First-principles data

- Ca2Co2O5 (Ima2): HSEsol (remark: not the ground state) largest atomic spin magnetic moment 2.953 Bohr magnetons
- Ba₂LaRuO₆ (R3̄), +2% [112̄0] uniaxial strain: mTASK (remark: not the ground state) largest atomic spin magnetic moment 2.244 Bohr magnetons; vs experiment: unstrained Ba2LaRuO6 (P-1): ordered moment 1.96 μB (powder, for Ru, neutron diffraction)
- α-O (C2/m): HSE03 largest atomic spin magnetic moment 0.670 Bohr magnetons
- Na$_2$NiO$_2$ (P$\bar{3}$m1, no. 164): HSE06 largest atomic spin magnetic moment 1.547 Bohr magnetons